rock-salt MgO, (111) biaxial strain, ε = -0.8%
functional: DFT (PBE)
elastic strain energy: 1.658 meV per atom
half-trace of the in-plane stress tensor (compression negative): -3.155 GPa

FePtCdPb (P4mm)
functional: DFT (PBEsol)
computed energy gap: 0.00 eV

SnGe4STe4 (R3m), (0001) biaxial strain, ε = +0.8%
functional: rev-vdW-DF2
atomic volume: 27.3 Å^3/atom

InScO3 (R32)
functional: SevenNet-l3i5 (machine-learned potential)
remark: without LO-TO splitting
maximum zone-center phonon frequency (no LO-TO splitting): 588 cm^-1

Ga3P2As (P3m1), +3% shear strain between [11-20] and [0001]
functional: DFT (LDA)
computed energy gap: 1.03 eV

MnPtGa (P6_3/mmc), (0001) biaxial strain, ε = -0.8%
functional: DFT (LDA)
density of states within about 0.2 eV of the Fermi energy: 0.531 states/eV per atom
spin polarisation near the Fermi level: -33.96 %
largest on-site spin moment: 2.952 μB
elastic strain energy: 2.457 meV per atom
half-trace of the in-plane stress tensor (compression negative): -3.428 GPa

H2O (C2221)
functional: SevenNet-l3i5+D3(BJ) (machine-learned potential)
atomic volume: 8.4 Å^3/atom
observed: volume 8.13 Å³/atom (diffraction)

SrCaPbFeO6 (F-43m)
functional: DFT (PBE)
atomic volume: 13.3 Å^3/atom

La2YAlO6 (R-3)
functional: DFT (LDA)
remark: without LO-TO splitting
maximum zone-center phonon frequency (no LO-TO splitting): 701 cm^-1

CsKY2Cd2N4 (I-42m)
functional: DFT (PBEsol)
lattice constant a: 5.898 Å
unit-cell parameter c: 13.26 Å
density ρ: 4.541 g/cm3
average distance from each atom to its closest neighbor: 2.441 Å
distance from potassium to the closest atom in its first coordination shell: 3.109 Å
distance from potassium to the furthest atom in its first coordination sphere: 3.241 Å

NiSi2 (Fm-3m), uniaxially strained by +3.6% along [001]
functional: GFN1-xTB (tight binding)
remark: without LO-TO splitting
maximum zone-center phonon frequency (no LO-TO splitting): 210 cm^-1

CsCuO (Cmcm)
functional: DFT (PBEsol)
remark: without LO-TO splitting
maximum zone-center phonon frequency (no LO-TO splitting): 623 cm^-1